Computed values

K₂PbSn₂Se₄ (C2/m) by DFT (r2SCAN) → theoretical band gap 0.90 eV
Mn₉Fe₃Co₂Ge₂ (Pm) by DFT-PBEsol (remark: doubtful) → theoretical band gap 0.00 eV
SrAu3Si2 (C2/m) by HISS → theoretical band gap 0.00 eV
Ti₅Ni₇ (P3̄m1) by HISS → theoretical band gap 0.00 eV
Ti₃Se₄ (C2/m) by optPBE-vdW → theoretical band gap 0.00 eV; vs observed: band gap 0 eV (metallic, no gap)
BaZn₂AsSb(100) surface (P4/nmm), 4.8 Å thick layer by r²SCAN+SOC → theoretical band gap 0.00 eV
Cd2SSe (Pmmn), (100) surface, 9.7 Å film by HISS (remark: doubtful) → theoretical band gap 0.46 eV
double perovskite La₂ZnPtO₆(010) surface, 5.7 Å thick layer by DFT-PBEsol → theoretical band gap 0.00 eV
C15 NbCr₂ by HSE12s → theoretical band gap 0.00 eV
Ca₃Pd, film with its surfaces parallel to the (010) planes, slab thickness of about 10 Å by TASK → theoretical band gap 0.00 eV
HgZnSn₂Sb₄ (Ama2) by SOGGA → theoretical band gap 0.00 eV
HfZr₄N(110) surface (P1̄), 11.1 Å thick layer by HSE03 → theoretical band gap 0.00 eV
ScPdAuZn (F4̄3m) by DFT (LDA) → theoretical band gap 0.00 eV
Ti₂FeAl₃(101̄0) surface (P6₃/mmc), 8.7 Å thick layer by hybrid DFT (HSE06) → theoretical band gap 0.00 eV
Al (aluminum), film with its surfaces parallel to the (0001) planes, thickness of about 14 Å, with substitution of the outermost Al by Ti by hybrid DFT (HSE06) → theoretical band gap 0.00 eV
Ru₄RhNi(112̄0) surface (P3m1), 4.0 Å thick layer by hybrid DFT (HSE06) → theoretical band gap 0.00 eV